Computed values

F6MnSi in #123 (in the MgSiF6 lattice) was studied in rev-vdW-DF2, where its mean distance to the nearest neighbour equals 1.772 Å and its mean distance from the Mn site to its 4 nearest neighbours equals 1.848 Å.

HfMo2N6W3 in #12 (at a pressure of 2 GPa) was studied in PW91, where its calculated band gap equals 0.00 eV.

In2GaP3 in P3m1 was studied in r2SCAN meta-GGA, where its volume equals 23.9 Å³ per atom.

Within DFT-LDA, tr6-CaGe2 is found to have an elastic constant C44 of 44.73 GPa, a Poisson's ratio (Hill average) of 0.229, a longitudinal speed of sound in a polycrystal of 4.829 km/s, a transverse speed of sound in a polycrystal of 2.863 km/s and an elastic Debye temperature of 335.6 K.

GeSi2N4 in P21/m was studied in DFT-LDA, where its calculated smallest direct gap equals 3.959 eV.

Within PET-OMat-S (machine-learned potential), CoMn7 in #229 is found to have a formation energy of 0.05 eV per atom.

As measured, Co3S4 (Fd-3m) has a volume of 14.91 Å³/atom (diffraction). Co3S4 in Fd-3m was studied in DFT (PBE), where its volume equals 14.4 Å³ per atom.

K2Te in #225 (+1.8% [001]/[110] shear strain) was studied in DFT-LDA, where its calculated band gap equals 1.88 eV.

Measurements on unstrained CdZnSe2 (alloy, F-43m) find a band gap of 2.1 eV (experimental value quoted from Adachi's 2009 compilation). CdZnSe2 in R3m (+4.5% biaxial strain in the (0001) plane) was studied in HSE06@PBE, where its calculated band gap equals 1.28 eV.

As measured, O2Si (P42/mnm) has a volume of 7.77 Å³/atom (diffraction). stishovite (O2Si) was studied in DFT (PBE), where its volume equals 8.0 Å³ per atom.

Within DFT (PBEsol), ordered Si0.125Ge0.875 in #215 (+0.8% equibiaxial strain in (111)) is found to have a lowest optical phonon at the zone centre (negative if imaginary) of 72.19 cm⁻¹.

Within SevenNet-0 (machine-learned potential), CGe3Pb3Sn in #8 (remark: without LO-TO splitting) is found to have a highest zone-center phonon frequency of 454 cm⁻¹.

Experiment gives Fe0.5Ni0.5 (alloy, Fm-3m) an ordered moment of 2.54 μB (single crystal, for Fe, 300 K, disordered, neutron scattering). Within revTPSS, FeNi in #166 is found to have a density of states within about 0.2 eV of the Fermi level of 0.827 states/eV per atom, a mean Fermi velocity of 3.697 10⁵ m/s, a spin polarisation near the Fermi level of -59.60 % and a largest spin moment on one atom of 2.507 μB.

Measurements on unstrained NW (P-6m2) find a volume of 10.23 Å³/atom (diffraction). Within r2SCAN meta-GGA, delta-NW in #187 (-2.25% equibiaxial strain in (0001)) is found to have a volume of 10.0 Å³ per atom.

As measured, ClLi (Fm-3m) at ambient pressure has a volume of 17.00 Å³/atom (diffraction). Within revPBE+D3(BJ), rock-salt ClLi in #225 (at a pressure of 3 GPa) is found to have a volume of 14.6 Å³ per atom.

HfMoN2 in #187 (-3% strain along the [1-100] axis, no transverse cell relaxation) was studied in DFT (PBE), where its density of states within about 0.2 eV of the Fermi level equals 0.257 states/eV per atom, its mean Fermi velocity equals 2.815 10⁵ m/s, its energy relative to the unstrained cell equals 16.73 meV/atom and its uniaxial stress, positive in tension equals -16.61 GPa.

Within PET-OMAD-S (machine-learned potential), ordered Ba0.5Sr0.5BiSb in #8 is found to have a volume of 35.2 Å³ per atom.

AlAsNi2 in #31 was studied in DFT-LDA (remark: doubtful), where its density of states at the Fermi level equals 0.302 states/eV per atom.

N2ScY in #141 was studied in DFT (PBE), where its volume equals 13.2 Å³ per atom.

Within PET-OMAD-S (machine-learned potential), ordered Ga0.5Al0.5Sb in #115 is found to have a shear modulus (Hill average) of 27.83 GPa, a Young's modulus (Hill average) of 69.99 GPa, an elastic constant C11 of 90.65 GPa, an elastic constant C12 of 17.57 GPa, an elastic constant C13 of 35.63 GPa and an elastic constant C33 of 73.45 GPa.

ordered Ta1.5Nb1.5VN4 in #156 was studied in DFT (PBEsol), where its volume equals 10.1 Å³ per atom.

PtNi in Pmmn was studied in DFT (PBE) (remark: doubtful), where its mean Fermi velocity equals 2.655 10⁵ m/s.

Within DFT (PBE), a free-standing 2D crystal of MoReS4 (+1.5% in-plane biaxial strain) is found to have a density of states within about 0.2 eV of the Fermi level of 0.549 states/eV per atom, an energy relative to the unstrained cell of 3.572 meV/atom and a mean in-plane stress, positive in tension of 1.071 N/m.

Within PET-MAD-S 1.6+D3(BJ) (machine-learned potential), Ga2SeS in P63mc (-1% biaxial strain in the (0001) plane) is found to have an energy relative to the unstrained cell of 1.988 meV/atom and a mean in-plane stress, positive in tension of -1.421 GPa.

In the lab, CSi (3-layer polytype, F-43m) shows a highest zone-centre phonon of 795 cm⁻¹ (Raman). 4H-CSi was studied in PET-OMAD-S+D3(BJ) (machine-learned potential) (remark: without LO-TO splitting), where its highest zone-center phonon frequency equals 916 cm⁻¹.

HfMgO3 in #99 was studied in PBE+D3(BJ) (remark: doubtful), where its formation energy equals -2.84 eV per atom.

N5W4Zr in #87 (in the ZrTi4N5 lattice) was studied in optB88-vdW (remark: doubtful), where its density of states within about 0.2 eV of the Fermi level equals 0.349 states/eV per atom.

PtTe in R-3m (+1% biaxial strain in the (0001) plane) was studied in DFT (PBE), where its density of states within about 0.2 eV of the Fermi level equals 0.490 states/eV per atom and its mean Fermi velocity equals 7.695 10⁵ m/s.

Within r²SCAN+rVV10, GeMgO5Ti in #38 (+2.4% equibiaxial strain in (010)) is found to have a calculated band gap of 3.19 eV.

Within DFT (PBEsol), N6Nb4TiV in #156 is found to have a volume of 10.0 Å³ per atom.

AlAs3Ga2 in #44 (+1% equibiaxial strain in (001)) was studied in PET-OMAD-S+D3(BJ) (machine-learned potential), where its volume equals 22.3 Å³ per atom.

PbZrO2Br2 in P4mm was studied in vdW-DF-cx (remark: doubtful: it includes the strain energy of another functional's geometry), where its formation energy equals -2.32 eV per atom.